DFT results

Formula	Space group	Case	Functional	Calculated smallest direct gap [eV]	expt.
orthorhombic ZrHfO4	Pmmn	(001)-plane biaxial strain: +1.5%	PBEsol	3.946	-
rhombohedral Tl3SbS3	R3m	-	GW (G0W0 from PBE)	1.781	-
hexagonal WS2	P6_3/mmc	(0001)-plane biaxial strain: +1.6%	GFN1-xTB (tight binding)	1.892	unstrained WS2 (P63/mmc): smallest direct gap 1.98 eV (300 K, A exciton transition energy, exciton binding not added)
rhombohedral Al3GaO6	R3	applied [1-100]–[11-20] shear of +6.75%	PBE	4.429	Al3GaO6 (alloy, R-3c): band gap 7.88 eV (film, XPS energy-loss onset)
rhombohedral Cd2PI	R3m	(0001)-plane biaxial strain: +1.5%	PBE0@PBE	1.482	-
spinel ZnY2Se4	-	-	HSE06@PBE	1.064	-
rhombohedral CuPb2O2Br	R-3m	-	r2SCANh	2.794	-
orthorhombic MoW3O12	Pmmm	+1% uniaxial strain parallel to [100]	PBE	0.388	-
orthorhombic BaO2	Pnma	-	PBE0@PBE	6.098	-
zinc-blende CdTe	-	-	RPBE+D3	0.886	band gap 1.5 eV (bulk)
TiF2Cl2	Cmmm	+1% biaxial strain in the (010) plane	PBE0	3.435	-
hexagonal MgTe	P6_422	-	GW (G0W0 from PBE)	2.622	MgTe (F-43m): band gap 3.5 eV (quoted in the Experimental column of Table 1)
trigonal Zn2Cd2S3Se	P3m1	-	WC	0.680	-
monoclinic Na2H2OSe	Pm	under 12 GPa	PBE+D3(BJ)	2.631	-
monoclinic B2PAs	Pm	-	HSE06@PBE	1.964	-
tetragonal Ti3Sr2BaO9	P4/mmm	(001)-plane biaxial strain: +1.6%	WC	2.018	-
tetragonal ZrSiO4	P-4m2	at the lattice parameters of ZrTiO4	HSE06	2.570	-
trigonal PbSi3C4	P3m1	-0.75% uniaxial strain parallel to [11-20]	r2SCAN0	2.646	-
B3 ZnO	-	-	PBE0	3.032	band gap 3.27 eV (zinc blende)
cubic ZrHfSr2O6	Fm-3m	under 5 GPa	LDA	3.496	-
monoclinic Zn2MgTe3	Cm	+3% uniaxial strain parallel to [100]	PBEsol0	2.657	-
tetragonal Sn2PbBaO6	P4/mmm	-	PBE0@PBE	3.784	-
Sr2MgWO6	I4/m	-2.4% biaxial strain in the (001) plane	LDA	3.030	unstrained Sr2MgWO6 (I4/m): optical gap 3.6 eV (at room temperature, from the onset of optical absorption)
orthorhombic TiSnSr2O6	Pmm2	-	PBEsol	2.807	-
tetragonal Zn3S2Se	I-4m2	(001)-plane biaxial strain: -0.5%	HSE06@PBE	2.852	-
Mg2PBr	P-6m2	-	HSE06@PBE	1.619	-
WMo3S8	-	sheet, biaxially strained in plane by +1.6%	HSE06@PBE	1.991	-
monoclinic Pb2SeSO6	Pm	(010)-plane biaxial strain: +2%	HSE06@PBE	4.122	-
hexagonal SiGe	P-6m2	(10-10)-plane biaxial strain: -1.5%	GW (G0W0 from PBE)	0.824	-
trigonal AlGa2As3	P3m1	(10-10)-plane biaxial strain: -1.6%	GW (G0W0 from PBE)	1.283	-
orthorhombic Na2K3Cl5	Immm	+1% uniaxial strain parallel to [010]	HSE06@PBE	6.381	-
orthorhombic SnSi3O8	Fmm2	-	revPBE	3.673	-